compound & space group & case & theory & remark & result & measured \\
\hline
Ti4N5 & I4/m & - & GFN1-xTB (tight binding) & - & lowest optical phonon frequency at Γ (imaginary shown as negative) 94.40 cm⁻¹ & - \\
SnGe3Si & Imm2 & - & LDA & - & DOS near E$_{F}$ (about ±0.2 eV) 0.043 states/eV per atom & - \\
ZrNiGe & #186 & - & r2SCAN & doubtful & basal-plane ρ$_{e}$-ph at 300 K 30.55 uOhm cm; ρ$_{c}$ (phonon-limited, 300 K) 97.64 uOhm cm; λ$_{ep}$ 0.300; electron MFP at 300 K 51.81 nm & - \\
calcium metaborate & #66 & - & HSE06 & - & formation energy -2.73 eV/atom & CaB2O4 (Pbcn): formation enthalpy -2030.9 kJ/mol (single crystal, 298 K) \\
MgCdZnS$_{3}$ & #160 & under uniaxial strain of +2% in the [11$\bar{2}$0] direction, other dimensions fixed & r2SCAN & - & ΔE vs. the undeformed cell 2.572 meV/atom; tension-positive uniaxial stress 1.802 GPa & - \\
gallium(III) selenide & #36 & - & sX-LDA & - & calculated band gap E$_{g}$ 1.29 eV & Ga2Se3 (Cc): band gap 2.28 eV (optical absorption edge) \\
CaAg$_{2}$SnSe$_{4}$ & #82 & - & PET-OMat-S (machine-learned potential) & - & bulk modulus K 38 GPa & - \\
TiPtCu$_{2}$ & #123 & - & PET-OMat-S (machine-learned potential) & - & lowest optical phonon frequency at Γ (imaginary shown as negative) 88.51 cm⁻¹ & - \\
Na$_{2}$TlSbSe$_{4}$ & #121 & - & LDA & - & formation energy -0.51 eV/atom & - \\
Ta$_{2}$InC & #194 & - & PBEsol & - & lowest optical phonon frequency at Γ (imaginary shown as negative) 53.77 cm⁻¹ & - \\
VHfS3Se & P3m1 & - & MS2 & - & DOS near E$_{F}$ (about ±0.2 eV) 0.237 states/eV per atom; near-E$_{F}$ spin polarization 84.40 %; largest on-site spin moment 1.325 μ_B & - \\
Zr$_{6}$CuAg & #200 & - & HSE06 & - & DOS near E$_{F}$ (about ±0.2 eV) 0.857 states/eV per atom & - \\
CdHgS2 & C2 & -1.2% biaxial strain in the (010) plane & PET-MAD-S 1.6 (machine-learned potential) & - & ΔE vs. the undeformed cell 1.531 meV/atom; average in-plane stress (σ$_{xx}$ + σ$_{yy}$)/2 (tensile > 0) -0.904 GPa & - \\
Na$_{2}$TlInBr$_{4}$ & #10 & +3% [100] uniaxial strain & r2SCAN & - & calculated E$_{g}$^dir 3.022 eV & - \\
LiZnSH & #166 & - & PET-MAD-S 1.6 (machine-learned potential) & - & average volume per atom 14.4 A^3/atom & - \\
SrMgZn$_{2}$Ge$_{2}$ & #164 & - & PET-MAD-S 1.6 (machine-learned potential) & - & formation energy -0.40 eV/atom & - \\
Se & C2/m & at 1 GPa & HSE06+D3(BJ) & - & average volume per atom 25.4 A^3/atom & Se (P21/c) at ambient pressure: volume 30.28 Å³/atom (diffraction) \\
Ge$_{2}$Sn$_{3}$ & #160 & - & PBEsol & - & calculated band gap E$_{g}$ 0.00 eV & - \\
MgCdHg$_{2}$Te$_{4}$ & #6 & - & PBEsol+D3(BJ) & - & directionally averaged hole effective mass (harmonic mean) 0.170 m_e & - \\
CsRb2TlCl4 & I4/mmm & - & r²SCAN+D3(BJ)-ATM & - & effective mass of electrons 0.74 m_e & - \\
In4NAs3 & Amm2 & -0.75% biaxial strain in the (001) plane & PBEsol & - & DOS near E$_{F}$ (about ±0.2 eV) 0.169 states/eV per atom; ΔE vs. the undeformed cell 0.578 meV/atom; average in-plane stress (σ$_{xx}$ + σ$_{yy}$)/2 (tensile > 0) -0.494 GPa & - \\
LaPdIrGe$_{2}$ & #119 & - & PBEsol & - & bulk modulus K 122 GPa & - \\
PbSi$_{2}$Ge$_{3}$ & #156 & - & MS-B86bl & - & calculated band gap E$_{g}$ 0.00 eV & - \\
Cd$_{2}$Zn$_{4}$S$_{3}$Te$_{3}$ & #156 & - & LAK & - & directionally averaged hole effective mass (harmonic mean) 0.359 m_e & - \\